Within PET-OMat-S (machine-learned potential), the rubidium lithium chloride RbLiCl$_{2}$ (P4/nmm, tetragonal) is found to have a cell volume per atom of 27.1 A^3/atom.
the Ni-Cu-In compound Ni$_{2}$CuIn (P4/mmm, tetragonal) was studied in MACE-MPA-0 (machine-learned potential), where its cell volume per atom equals 13.4 A^3/atom.
AlBN$_{2}$ (P$\bar{4}$m2, tetragonal) (under biaxial strain of +1.5% in the (110) plane) was studied in BLYP, where its cell volume per atom equals 8.6 A^3/atom.
the La-Pt-Sn compound LaPtSn$_{3}$ (I4mm, tetragonal) was studied in r2SCAN+SOC, where its cell volume per atom equals 25.8 A^3/atom.
Within DFT (PBEsol), RbK2ScCl6 (No. 148) (+0.5% uniaxial strain parallel to [11-20]) is found to have a cell volume per atom of 31.4 A^3/atom.
Within r2SCAN meta-GGA, MgB$_{2}$GeN$_{4}$ (I$\bar{4}$2m, tetragonal) (at 4 GPa) is found to have a cell volume per atom of 8.3 A^3/atom.
Within r2SCAN+D3(BJ), CrB-type niobium monoboride (Cmcm, orthorhombic) (under biaxial strain of -0.8% in the (001) plane) is found to have a cell volume per atom of 11.1 A^3/atom. Experiment gives unstrained NbB (Cmcm) a volume of 11.39 Å³/atom (diffraction).
the Pt-Mn compound PtMn (P4/mmm, tetragonal) (-0.8% uniaxial deformation along [001]) was studied in MACE-MPA-0 (machine-learned potential), where its cell volume per atom equals 15.0 A^3/atom. Experimentally, unstrained PtMn (P4/mmm) has a volume of 14.66 Å³/atom (diffraction).
Within DFT-LDA, Cd$_{3}$SeC$_{3}$ (P$\bar{6}$m2, hexagonal) is found to have a cell volume per atom of 15.5 A^3/atom.
Within r2SCAN meta-GGA, L12 trinickel aluminide is found to have a cell volume per atom of 11.0 A^3/atom.
Ga2O3 (R-3) (at 3 GPa) was studied in r2SCAN+D3(BJ), where its cell volume per atom equals 9.9 A^3/atom. As measured, Ga2O3 (C2/m) at ambient pressure has a volume of 10.44 Å³/atom (273 K, diffraction).
Within HISS, Si$_{7}$Ge$_{9}$ (P3m1, trigonal) (+0.8% uniaxial deformation along [0001]) is found to have a cell volume per atom of 21.3 A^3/atom.